Simulation summary

Compound	Space group	observed	Functional	Result
Co2ZnSi	Fm-3m	-	r2SCAN meta-GGA	orbital-resolved DOS at E$_{F}$ for Co 3d (eV⁻¹ per Co atom) 0.43; orbital-resolved DOS at E$_{F}$ for Zn 3d (eV⁻¹ per Zn atom) 0.014; orbital-resolved DOS at E$_{F}$ for Si 3p (eV⁻¹ per Si atom) 0.16
trigonal Y$_{2}$Rb$_{2}$Te$_{3}$S	P3m1	-	r2SCAN+rVV10	mean atoms-in-molecules (AIM) basin volume for Rb 29.0 Å³; mean atoms-in-molecules (AIM) basin volume for Y 16.2 Å³; mean atoms-in-molecules (AIM) basin volume for Te 47.9 Å³; mean atoms-in-molecules (AIM) basin volume for S 37.0 Å³
tetragonal PbSe (lead selenide)	I4/mmm	-	r2SCAN shifted to the HSE06 gap + spin-orbit coupling	computed absorption edge offset above E$_{g}$ 0.30 eV; photon energy at which the direct absorption coefficient reaches 10 μm⁻¹ 1.37 eV; direct absorption coefficient at 589 nm 33 per μm; limiting efficiency of a 0.5-micrometre-thick solar cell based on the direct absorption spectrum 21.6 %
monoclinic KDy$_{2}$Cl$_{7}$ (potassium dysprosium chloride)	P2$_{1}$/c	volume 27.66 Å³/atom (diffraction)	r2SCAN+rVV10	volume 27 Å³ per atom
trigonal La-Mg-Cu compound La$_{2}$MgCu$_{3}$	P$\bar{3}$m1	-	r2SCAN meta-GGA	orbital-resolved DOS at E$_{F}$ for La 5d (eV⁻¹ per La atom) 1.15; orbital-resolved DOS at E$_{F}$ for La 4f (eV⁻¹ per La atom) 0.12; orbital-resolved DOS at E$_{F}$ for Cu 3d (eV⁻¹ per Cu atom) 0.10
cubic Sr-Au-Al compound Sr$_{2}$Au$_{6}$Al	Fm$\bar{3}$m	-	r2SCAN meta-GGA	ω$_{p}$ 5.73 eV; rms Fermi velocity ⟨v_F²⟩^(1/2) 10.3 ×10⁵ m/s; ρ$_{0}$ × λ 15.9 ×10⁻¹⁶ Ω m²
monoclinic Rb$_{3}$Ni$_{2}$PaO$_{6}$ (rubidium nickel protactinium oxide)	C2/m	-	r2SCAN+U	average Bader charge of Rb 0.82 e; average Bader charge of Ni 1.28 e; average Bader charge of Pa 2.86 e; average Bader charge of O -1.31 e
trigonal VNb$_{2}$Se$_{2}$S$_{4}$	P3m1	-	r2SCAN+rVV10	V$_{zz}$ at the V nucleus -5.42 ×10²¹ V/m²; electric field gradient asymmetry η at the vanadium nucleus 0.00; magnitude of the V quadrupole coupling constant 6.82 MHz; highest pure quadrupole resonance frequency of vanadium 1.46 MHz